DFT results

Hg3SnSeTe3 (R3m) by r²SCAN => average volume per atom 27.9 A^3/atom
CaIrAl4Si2 (P4/mmm), +2.4% shear strain between [100] and [001] by LDA => mean density of states in a window of roughly ±0.2 eV centred on E_F 0.205 states/eV per atom
Mn4Co2PdNi (Amm2) by HSE06 => mean density of states in a window of roughly ±0.2 eV centred on E_F 0.379 states/eV per atom, spin polarization around the Fermi energy -44.39 %, maximum local spin moment 3.798 μB
NbSi2 (Cmcm) by HSE06 => mean density of states in a window of roughly ±0.2 eV centred on E_F 0.307 states/eV per atom, arithmetic mean of the Voigt and Reuss shear moduli 92.33 GPa, VRH Young's modulus 234.8 GPa, Poisson's ratio (Voigt–Reuss–Hill average) 0.271, longitudinal acoustic velocity (polycrystalline average) 7.268 km s⁻¹, transverse wave speed c_T in a polycrystalline solid 4.072 km s⁻¹; vs lab value: NbSi2 (P6222): shear modulus 153.2 GPa (single crystal, resonant ultrasound spectroscopy), Young's modulus 362.8 GPa, Poisson's ratio 0.183 (single crystal, resonant ultrasound spectroscopy)
ZnTe (P6422) by vdW-DF2 => bulk modulus 34 GPa; vs lab value: ZnTe (F-43m): bulk modulus 51 GPa
V2MoSe4Te2 (P3m1), on the lattice of Ta2MoSe4Te2 by r²SCAN => theoretical E_gap 0.00 eV
cotunnite (PbCl2) (Pnma), +1.5% shear strain between [010] and [100] by DSH => theoretical E_gap 5.54 eV; vs lab value: unstrained PbCl2 (orthorhombic, Pnma): band gap 4.88 eV (298 K)
Mn4FePtNi4 (P4mm), +0.8% biaxial strain in the (001) plane by PET-OMat-S (machine-learned potential) (remark: doubtful: it relaxed to a cell whose proportions differ from the given one's by over 8%) => E_strain 0.054 meV/atom, average in-plane stress (tensile positive) 0.112 GPa
FePtPdCu (I-4m2) by MS2 => ΔE_f -0.22 eV per atom
TaPtS2Se2 (P2/m), at 4 GPa by r2SCAN+D3(BJ) => longest Se–X distance (X = first-shell neighbor) 2.580 Å, relative change in volume ΔV/V_0 -7.934 %
VTiTaB3 (Imm2) by r²SCAN => average volume per atom 11.2 A^3/atom
IrAsTe (Pca21), -2.25% uniaxial strain along [010] by PBEsol => strong-absorption onset (α = 10 μm⁻¹) 1.720 eV, reflectance R at λ = 589 nm 51.88 %, optical constant n at 589 nm 5.792, k (589 nm) 1.421, optical constant n at 193 nm 1.478, k (193 nm) 2.606